LDA (VWN) run on Fe2In3 [P-3m1, no. 164] finished: calculated E_gap = 0.00 eV
CAM-B3LYP run on Cu2SiO3 [Cmc21, no. 36], +1.6% (100) biaxial strain finished: calculated E_gap = 5.90 eV
DFT-PBEsol run on Na3CrH6 [R-3, no. 148] finished: calculated E_gap = 1.92 eV
DFT-PBEsol run on LaNiCuGa [R3m], +1.5% uniaxial strain along [1-100] finished: calculated E_gap = 0.00 eV
DFT-PBEsol run on InAsO4 [I41/a, no. 88], at the lattice parameters of BiAsO4 finished: calculated E_gap = 0.27 eV
DFT (LDA) run on Ag2MgGeSe2Te2 [C2, no. 5] finished: calculated E_gap = 0.15 eV
DSH run on CsLiSnF6 [P312, no. 149], at the lattice parameters of CsLiTiF6 finished: calculated E_gap = 11.89 eV
mBJ run on Cs2NaInI4 [P2/m, no. 10], +2% (001) biaxial strain finished: calculated E_gap = 3.46 eV
HSEsol run on Rb2ZrCl6 [R-3, no. 148], +3.6% biaxial strain parallel to (11-20), zero out-of-plane strain (remark: doubtful: a control may not isolate what it is meant to, or may not be quite as described) finished: calculated E_gap = 4.82 eV
BLYP run on Mg2CdZnO4 [P-4m2, no. 115], -1% [001] uniaxial strain finished: calculated E_gap = 1.42 eV
PBEsol0 run on BiNbO4 [Cmc21], -1% biaxial strain in the (001) plane finished: calculated E_gap = 4.36 eV; vs lab value: unstrained BiNbO4 (phase not stated): band gap 2.6 eV
PBE0+SOC run on Sc2HfO5 [C2/c, no. 15], at the lattice parameters of Lu2HfO5 finished: calculated E_gap = 6.33 eV
DFT (r2SCAN) run on β-MoGe2 [I4/mmm, no. 139], uniaxial [100] strain of -3.6%, laterally clamped finished: calculated E_gap = 0.00 eV; vs lab value: unstrained MoGe2 (phase not stated): band gap 0 eV (metallic, no gap)
hybrid DFT (HSE06) run on YAgP [P-6m2, no. 187] finished: calculated E_gap = 0.00 eV
MS-B86bl run on zinc-blende GaN [F-43m, no. 216], -3% [111] uniaxial strain finished: calculated E_gap = 1.68 eV; vs lab value: unstrained GaN (zincblende, F-43m): band gap 3.23 eV (298 K)
HSEsol run on NbP2 [Immm] finished: calculated E_gap = 0.00 eV
AM05 run on BaNi2Pb2O7 [I4/mmm, no. 139], at the lattice parameters of BaNi2Sn2O7 finished: calculated E_gap = 0.00 eV
AM05 run on ZrWV4 [F-43m, no. 216] finished: calculated E_gap = 0.00 eV
hybrid DFT (HSE06) run on MgCd2Se3 [Cmc21, no. 36], +2% biaxial strain parallel to (001), zero out-of-plane strain finished: calculated E_gap = 2.07 eV
SG4 run on La4SnSe3 [I4/mmm, no. 139] finished: calculated E_gap = 0.00 eV
hybrid DFT (HSE06) run on CuInTe2 [I-42d, no. 122] finished: calculated E_gap = 0.99 eV; vs lab value: band gap 1.06 eV
HISS run on Ag4Sn2S2Te3Se [P1] finished: calculated E_gap = 1.11 eV
hybrid DFT (HSE06) run on Ba2ZrTiO6 [Fm-3m, no. 225], -0.75% [111] uniaxial strain finished: calculated E_gap = 3.84 eV; vs lab value: unstrained Ba2ZrTiO6 (alloy, Pm-3m): band gap 3.3 eV (diffuse reflectance)
DFT (LDA) run on YScGa2N4 [P4mm, no. 99], at the lattice parameters of YScIn2N4 finished: calculated E_gap = 0.29 eV